Calculated properties

(11$\bar{2}$0) SrSnO$_{3}$ surface (space group R$\bar{3}$c), film thickness 8.6 Å | r2SCAN+D3(BJ)-ATM | ionisation energy 6.40 eV; vs expt.: SrSnO3 (Pnma): ionisation energy 8.024 eV (film, 11 nm, in situ UPS)
FrRuF6 (space group R-3m), (11-20) surface, 4.1 Å film | r2SCAN meta-GGA | ionisation energy 8.02 eV
(110) MgC$_{2}$ surface (space group P4$_{2}$/mnm), film thickness 8.3 Å | DFT-LDA | ionisation energy 6.50 eV
(010) YGe$_{2}$NbO$_{6}$ surface (space group Amm2), film thickness 12.4 Å | DFT-LDA | ionisation energy 6.19 eV
Sr2La2O5 (space group Cmce), (001) surface, 13.6 Å film | SOGGA | ionisation energy 3.95 eV
(100) Zr$_{2}$TiGeO$_{8}$ surface (space group Imm2), film thickness 9.9 Å | HSE06 hybrid DFT | ionisation energy 7.88 eV
(010) PbSnS$_{2}$ surface (space group C2/m), film thickness 4.1 Å | HISS+SOC | ionisation energy 5.45 eV
(100) Al$_{3}$BP$_{3}$As surface (space group Pmm2), film thickness 9.2 Å | MS2 | ionisation energy 5.39 eV
ScSb$_{3}$Se$_{4}$Te$_{2}$ (space group Pm), 2D form, N = 2 layers | MVS (remark: doubtful) | ionisation energy 3.93 eV
(110) ordered Mg$_{0.5}$Hg$_{0.5}$S surface (space group Pmc2$_{1}$), film thickness 10.6 Å | DFT (PBEsol) | ionisation energy 6.08 eV
(11$\bar{2}$0) MgHgBeS$_{3}$ surface (space group P3m1), film thickness 7.7 Å | PBEsol+D3 | ionisation energy 5.85 eV
Ge2Bi2Se5, sheet | vdW-DF3-opt2 | ionisation energy 5.77 eV
Y2OS2 (space group P21/c), (001) surface, 10.1 Å film | DFT-LDA | ionisation energy 6.25 eV
(010) ordered GaP$_{0.8}$Sb$_{0.2}$ surface (space group Cm), film thickness 3.9 Å | HSE12 | ionisation energy 5.99 eV
(100) CdHg$_{2}$Zn$_{2}$Te$_{5}$ surface (space group I$\bar{4}$m2), film thickness 6.7 Å | HISS | ionisation energy 5.67 eV
CaLa2ZrO6 (space group P21/c), (010) surface, 6.0 Å film | SG4 | ionisation energy 4.91 eV
CsCuF3 (space group P4/mbm), (101) surface, 10.0 Å film | r2SCAN+D3(BJ) | ionisation energy 6.18 eV
CaPb$_{2}$Br$_{6}$, neutral Pb vacancy in a sheet, supercell of 27 atoms | N12 | ionisation energy 6.64 eV
Rb4BeP2 (space group R-3m), (11-20) surface, 11.5 Å film | DFT (PBEsol) | ionisation energy 2.42 eV
(110) PdTl$_{2}$Cl$_{6}$ surface (space group Fm$\bar{3}$m), film thickness 13.7 Å | rev-vdW-DF2 | ionisation energy 7.34 eV
(11$\bar{2}$0) MgCdZnSe$_{3}$ surface (space group P3m1), film thickness 8.3 Å | DFT (PBEsol) | ionisation energy 5.87 eV
(110) Li$_{2}$SiO$_{3}$ surface (space group Cmc2$_{1}$), film thickness 14.0 Å | r2SCAN meta-GGA | ionisation energy 6.05 eV
(10$\bar{1}$0) Cd$_{6}$S$_{2}$Se$_{3}$Te surface (space group P31m), film thickness 12.9 Å | DFT-LDA | ionisation energy 5.95 eV
(001) Tl$_{2}$ZnF$_{4}$ surface (space group I4/mmm), film thickness 13.8 Å | HISS | ionisation energy 7.17 eV